r2SCAN+rVV10 gives NaH [Fm-3m] a relative energy of the zinc-blende phase of 77 meV per atom.
HSE gives alpha-SrCN₂ a computed electronic band gap of 4.8 eV.
r²SCAN gives paraelectric BaAl₂O₄ a bulk modulus B0 of 94 GPa.
r²SCAN gives the (011) surface of Cs2Se [Pnma] a specific surface energy of 0.2 J/m^2.
r²SCAN gives a (1 0 0)-oriented surface of nickel rhodium phosphide (Ni₂RhP) [I4̄, #82] a specific surface energy of 1.9 J/m^2.
r2SCAN+rVV10 gives the (100) surface of K3SbS3 [P213] a valence band maximum below the vacuum level of 4.2 eV.
the RPA on the bulk modulus (on r2SCAN's orbitals) predicts that rock salt LaSb [Fm3̄m, #225] has a B0 (RPA) of 60 GPa. In experiments on it, the bulk modulus is 71.5 GPa (powder, high-pressure X-ray diffraction).
r²SCAN predicts that yttrium cobalt boride (Y₂Co₅B₄) [Fmmm, #69] has a ΔEf of -0.5 eV per atom.
r²SCAN gives a (21̄1̄3)-oriented surface of akimotoite (MgSiO₃) [R3̄, #148] a specific surface energy of 1.3 J/m^2.
r2SCAN+U gives Co3(BO3)(PO4) [Cm] a magnetization M of 0.0 μB per atom.
HSE predicts that CrP₃O₉ [Cc, #9] (remark: the magnetic order is undecided) has a maximum on-site magnetic moment of 2.44 Bohr magnetons, a magnetic polarization J of 0.22 T and a FM stabilisation energy against the most favourable competing order of -1 meV per magnetic atom.
r²SCAN predicts that Rb₂LiPS₄ [Fddd, #70] has a computed electronic band gap of 3.2 eV.
a photovoltaic cell's simulation (drift-diffusion, with HSE06's gap and AMSET on r2SCAN's bands) predicts that CdSb₂O₅ [Pbca, #61] has a ηPV (638 nm laser illumination) of 0.00 %.
r²SCAN gives NaBeAsO₄ [I4̄, #82] a magnetization M of 0.0 μB per atom.
r²SCAN gives the (11-20) surface of Mn2Ge [P63/mmc] an E_vac − EF of 4.3 eV.
r²SCAN gives intermetallic Li₂Ba₂Tl [C2/c, #15] a maximum on-site magnetic moment of 0.11 Bohr magnetons, a magnetic polarization J of 0.06 T and an abs((N_↑ − N_↓)/(N_↑ + N_↓)) at EF of 92 %.
r²SCAN gives intermetallic MgIn₈ [I4/mmm, #139] a magnetization M of 0.0 μB per atom.
HSE predicts that Ba₂O(OH)₂ [R3̄m, #166] has a computed electronic band gap of 4.7 eV.
r2SCAN+rVV10 predicts that GeAsSe [C2/m, #12] has an elastic shear modulus of 17 GPa and a tensile modulus of 42 GPa.
r²SCAN predicts that intermetallic Cu₂MnSn [Fm3̄m, #225] has an elastic shear modulus of 30 GPa and a tensile modulus of 83 GPa.
QSGW predicts that barium tungsten oxide (BaW₂O₆) [C2/m, #12] has a minimum direct band gap (QSGW) of 3.80 eV.
r2SCAN+rVV10 gives Ca₄N₂S [Cmcm, #63] a ΔEf of -1.4 eV per atom.
r²SCAN predicts that beta-MgSO₄ has an elastic shear modulus of 50 GPa and a tensile modulus of 122 GPa.
diffusion Monte Carlo on cohesion (with LDA's fixed nodes, against r2SCAN+rVV10) predicts that BaCa2P2 [P-3m1] has a diffusion Monte Carlo correction to the cohesive energy of -0.30 eV per atom.